[r2SCAN+D3] NaCeP2Se6 [P21/c]: enthalpy of formation = -0.93 eV atom⁻¹
[B3LYP] Co₃Lu [R-3m]: atomic volume = 15.2 Å3/atom
[PBE0] tetragonal C₂Sr [I4/mmm]: atomic volume = 19.1 Å3/atom; vs lab value: volume = 19.09 Å³/atom (diffraction)
[optB86b-vdW] perovskite NaO₃Os: atomic volume = 10.9 Å3/atom
[r2SCAN+D4] SmBiW2O9 [Pnma] (remark: 4f levels left out): calculated smallest direct gap = 3.68 eV
[PBE+D3] Cd₂O₄Si [Fddd]: bulk modulus K = 118 GPa; vs lab value: bulk modulus = 119.5 GPa (by diffraction, on a single crystal)
[DFT-HSE06] defect chalcopyrite CdIn₂Te₄: atomic volume = 36.3 Å3/atom; vs lab value: volume = 34.10 Å³/atom (diffraction)
[r2SCANh] AgIO₃ [Pca2₁]: atomic volume = 15.7 Å3/atom; vs lab value: volume = 15.94 Å³/atom (diffraction)
[DFT-PBE] Cu₆La₄MnS₁₀ [P-1]: enthalpy of formation = -1.20 eV atom⁻¹
[HSEsol] Mn2Al3Si3O11(OH)3 [P21/m]: calculated band gap E_g = 5.08 eV
[r2SCAN-L] CGeV₂ [P6₃/mmc]: atomic volume = 11.8 Å3/atom
[DFT-PBE] wolframite-type MnMoO4 [P2/c]: local spin moment on Mn = 3.78 μ_B
[DFT-PBEsol] O₂U [Fm-3m]: local spin moment on U = 1.64 μ_B; vs lab value: ordered moment = 1.78 μB (fluorite, single crystal, for U, 5 K, neutron diffraction)
[DFT-r2SCAN] Ir₃La [R-3m]: enthalpy of formation = -0.59 eV atom⁻¹
[BLYP] CsCl-type CsI [Pm-3m]: a = 4.822 Å; vs lab value: a = 4.56 Å (CsCl type (B2), 298 K)
[r2SCAN+D4] Sc3CrO6 [R-3]: atomic volume = 11.2 Å3/atom
[DFT-PBE] beta-BH₄K: enthalpy of formation = -0.40 eV atom⁻¹; vs lab value: BH4K (Fm-3m): formation enthalpy = -227.4 kJ/mol (298 K)
[vdW-DF3-opt2] spinel CdCr2O4 [Fd-3m]: enthalpy of formation = -1.89 eV atom⁻¹
[rev-vdW-DF2] InTe-II: a = 6.240 Å; vs lab value: a = 6.18 Å (cubic rocksalt, 300 K, powder X-ray diffraction)
[r2SCAN0] NaCaB₅O₆(OH)₆·5H₂O [P-1]: bulk modulus K = 39 GPa
[PBE+D3] β-GaLiO₂: elastic constant C33 = 157 GPa, elastic constant C44 = 48.9 GPa, elastic constant C66 = 50.0 GPa
[RPBE] L12 Au₃Pd [Pm-3m]: atomic volume = 17.8 Å3/atom
[DFT-PBEsol] inyoite (CaB₃O₃(OH)₅·4H₂O): enthalpy of formation = -1.65 eV atom⁻¹
[r2SCAN0] thiospinel CuRh₂S₄: a = 9.769 Å; vs lab value: a = 9.72 Å (spinel)
[DFT-r2SCAN] B₆K [Pm-3m]: E_coh = 5.51 eV atom⁻¹
[DFT-r2SCAN] hexagonal Si₃Ti₅: enthalpy of formation = -0.80 eV atom⁻¹; vs lab value: formation enthalpy = -579 kJ/mol (hexagonal)
[optB86b-vdW] hcp Ru [P63/mmc]: shear modulus (isotropic average) = 205 GPa, aggregate Young's modulus = 510 GPa, effective isotropic Poisson ratio = 0.244, elastic constant C11 = 597 GPa, elastic constant C12 = 194 GPa, elastic constant C13 = 182 GPa; vs lab value: shear modulus = 190.9 GPa (single crystal, 295 K), Young's modulus = 413.8 GPa (hcp), Poisson's ratio = 0.25 (hcp, 298 K, annealed), C11 = 562.6 GPa (hcp, single crystal, 298 K, adiabatic), C12 = 187.4 GPa (hexagonal, single crystal, 293 K, ultrasonic), C13 = 168 GPa (hexagonal, single crystal, 298 K)
[r2SCAN0] O₂Th [Fm-3m]: shear modulus (isotropic average) = 101 GPa, aggregate Young's modulus = 261 GPa, effective isotropic Poisson ratio = 0.293, elastic constant C11 = 394 GPa, elastic constant C12 = 119 GPa, elastic constant C13 = 119 GPa; vs lab value: shear modulus = 94.2 GPa (thorianite, fluorite type), Young's modulus = 238 GPa (298 K), Poisson's ratio = 0.28 (303 K, density 9700 kg/m3), C11 = 367 GPa (fluorite, single crystal, 300 K, ultrasonic pulse-echo), C12 = 106 GPa (fluorite, single crystal)
[SCAN] AlSb: elastic constant C33 = 86.3 GPa, elastic constant C44 = 41.7 GPa, elastic constant C66 = 41.7 GPa; vs lab value: C44 = 41.5 GPa (300 K)
[r2SCANh] AgCs₂S₄V [Fddd]: a = 5.864 Å, lattice parameter b = 14.134 Å, lattice parameter c = 24.444 Å; vs lab value: a = 5.846, b = 13.943, c = 24.241 Å (on the paper's own axes)
[DFT (LDA)] α-O₃Ti₂: shear modulus (isotropic average) = 92.4 GPa, aggregate Young's modulus = 247 GPa, effective isotropic Poisson ratio = 0.336, elastic constant C11 = 376 GPa, elastic constant C12 = 201 GPa, elastic constant C13 = 188 GPa; vs lab value: shear modulus = 94.51 GPa (α-Al2O3 type, 296 K, Hill average of single-crystal constants, ultrasonic pulse), Poisson's ratio = 0.303 (α-Al2O3 type, 300 K, Hill average of single-crystal constants, ultrasonic pulse)
[DFT-PBE] YCu2 [Imma]: a = 4.282 Å, lattice parameter b = 6.875 Å, lattice parameter c = 7.369 Å; vs lab value: a = 4.308, b = 6.891, c = 7.303 Å (diffraction, on the paper's own axes)